We ran DFT (LDA) on HfNb3V2N6 (P3m1) and found that its V/N is 9.9 Å3/atom.
We ran GW (G0W0 from PBEsol) on Hg2AlGa3Se4 (Cm) (remark: doubtful: the cells may differ in a second way, such as a distortion that only some of them made, so their differences needn't come from the stated change) and found that its theoretical bandgap energy is 1.89 eV.
We ran DFT (PBEsol) on KCaScF6 (P-6) (remark: doubtful) and found that its hole effective mass (harmonic mean over directions) is 5.576 m_0.
When V2ZnN (R-3m) is calculated with vdW-DF-C09, the formation energy is -0.95 eV atom⁻¹.
When Cu2CdSiSe4 (Pmn21) (+2% strain along the [100] axis, no transverse cell relaxation) is calculated with hybrid DFT (HSE06) (remark: without LO-TO splitting), the highest Γ-point phonon frequency is 420 cm^-1.
We ran DFT (r2SCAN) on BaSr3Cd4In4 (Pm) and found that its formation energy is -0.51 eV atom⁻¹.
We ran hybrid DFT (HSE06) on NaRb2TlF6 (R-3) (ε_biax = -1.5% in the (0001) plane) and found that its theoretical bandgap energy is 5.71 eV.
When Ti3S2Se4 (P-3m1) is calculated with DFT (LDA), the V/N is 19.3 Å3/atom.
When HfZr4Ag (P4/mmm) is calculated with DFT (PBEsol), the lowest zone-centre optic mode frequency (negative when imaginary) is 56.65 cm^-1, the phonon resistivity ρ_ph perpendicular to c at T = 300 K is 60.05 μΩ·cm, the phonon-limited resistivity along the c axis at 300 K is 114.2 μΩ·cm, the electron-phonon coupling constant λ is 1.084 and the mean free path l_e of conduction electrons at 300 K is 2.243 nm.
When TaMoVCrC2 (P4mm) (+1% [110] uniaxial strain) is calculated with hybrid DFT (HSE06), the V/N is 11.3 Å3/atom.
Experimentally, unstrained NiFe (P4/mmm) has a volume of 11.49 Å³/atom (diffraction). When tetrataenite (NiFe) (ε_biax = +1% in the (110) plane) is calculated with hybrid DFT (HSE06) (remark: doubtful: it relaxed to a cell whose proportions differ from the given one's by over 8%), the V/N is 12.0 Å3/atom.
We ran PBEsol+D3(BJ) on GaB3N2P2 (Imm2) (remark: doubtful: it includes the strain energy of another functional's geometry) and found that its formation energy is -0.08 eV atom⁻¹.
We ran HISS on MoRu3Co2 (P-6m2) (remark: doubtful) and found that its lowest zone-centre optic mode frequency (negative when imaginary) is 57.88 cm^-1.
When RuCuAl2 (Fm-3m) is calculated with PET-OMat-S (machine-learned potential), the formation energy is -0.44 eV atom⁻¹.
We ran mBEEF on Ba2Ca2SbTe2Cl (I4/mmm) (remark: doubtful) and found that its average electron effective mass is 0.44 m_0.
We ran AM05 on Ag2Cu (I4/mcm) and found that its V/N is 15.3 Å3/atom.
We ran DFT (PBEsol) on InGa3Al2Sb6 (Cm) and found that its formation energy is -0.10 eV atom⁻¹.
We ran MACE-MPA-0 (machine-learned potential) on InYTe2 (R3m) (remark: without LO-TO splitting) and found that its highest Γ-point phonon frequency is 171 cm^-1.
We ran DFT (PBEsol) on MgZnY4Sc2N2 (I4/mmm) and found that its formation energy is -0.86 eV atom⁻¹.
We ran optPBE-vdW on InSbS4 (P2/m) and found that its lowest zone-centre optic mode frequency (negative when imaginary) is 66.74 cm^-1.
When Nb2RuAg (P4/mmm) is calculated with HISS, the elastic modulus C13 is 170.3 GPa, the elastic modulus C33 is 339.7 GPa, the elastic modulus C44 is 124.5 GPa, the ν_H is 0.341, the longitudinal wave speed c_L in a polycrystal is 5.605 km s⁻¹ and the polycrystalline shear wave velocity is 2.751 km s⁻¹.
When WCu2 (P6/mmm) (cell parameters taken from TiCu2) is calculated with DFT (r2SCAN), the DOS within ~0.2 eV of E_F is 0.907 states/eV per atom, the unscreened plasma energy in the basal plane is 4.108 eV, the (ρλ)_avg over directions is 8.486 10⁻¹⁶ Ω m², the basal-plane resistivity scaling figure of merit (ρ_0λ) is 10.30 10⁻¹⁶ Ω m² and the (ρλ)_c is 6.278 10⁻¹⁶ Ω m².
When Pt2AgGa (I4/mmm) is calculated with DFT (PBEsol), the lowest zone-centre optic mode frequency (negative when imaginary) is 94.05 cm^-1.
When La4Pt2Cu5Ag (Fmm2) is calculated with hybrid DFT (HSE06) (remark: doubtful: the cell and its end members may not have kept one structure), the formation energy referenced to the Pmm2 phases of La2PtCu3 and La2PtAg3 is 0.732 meV per atom.